First-principles data

Compound	Space group	Functional	Result	expt.
NbMn2	P63/mmc	BEEF-vdW	formation energy -0.15 eV per atom	formation enthalpy = -45.04 kJ/mol (C14 Laves, MgZn2-type, 298 K, drop isoperibolic calorimetry in Ni bath)
orthorhombic CaTa2O6	-	DFT-PBEsol	lattice constant a 11.074 Å; lattice constant b 7.492 Å; lattice constant c 5.336 Å	a = 11.068, b = 7.505, c = 5.378 Å (diffraction, on the paper's own axes)